Calculations on stannite-type FeCu2GeSe4 (same cell size and shape as Cu2FeSnSe4) with r2SCAN meta-GGA yield a maximum site-projected spin moment of 3.353 μB. Calculations on AgNi4Er (F-43m) with r2SCAN meta-GGA yield a maximum site-projected spin moment of 2.860 μB. Calculations on MnFeAs (P-62m) with r2SCAN meta-GGA yield a maximum site-projected spin moment of 3.422 μB. When MnFeAs (P4/nmm) is measured, the ordered moment is 3.6 μB (for Mn, neutron diffraction). With r2SCAN meta-GGA, we obtain for CoNaGe3O8 (Pc) a maximum site-projected spin moment of 3.000 μB. With GGA-PBE, we obtain for Ti3NbO8 (C2/m) a maximum site-projected spin moment of 0.148 μB. Calculations on MoOS (F-43m) (+5.4% shear strain between [001] and [110]) with SCAN yield a maximum site-projected spin moment of 1.774 μB. With HSE06 hybrid DFT, we obtain for α-MnTe (P63/mmc) (-3% biaxial strain in the (0001) plane) a maximum site-projected spin moment of 4.368 μB. In experiments on unstrained MnTe (NiAs type, P63/mmc), the ordered moment is 5 μB (for Mn). With PBE+U, we obtain for AgMn3V4O12 (C2/m) a maximum site-projected spin moment of 4.060 μB. Calculations on CdI2-type vanadous chloride with DFT-LDA (remark: not the ground state) yield a maximum site-projected spin moment of 3.067 μB. With GGA-PBE, we obtain for Cu2CoSnS4 (C2) (on the lattice of Cu2CoSnSe4) a maximum site-projected spin moment of 2.221 μB. With PBE+U, we obtain for FeF2 (iron difluoride) (P42/mnm) a maximum site-projected spin moment of 3.726 μB. When it is measured, the ordered moment is 3.93 μB (rutile, single crystal, for Fe, high-energy nonresonant magnetic x-ray diffraction). With GGA-PBE, we obtain for Rb4FeSbCl12 (P4/mmm) a maximum site-projected spin moment of 3.878 μB.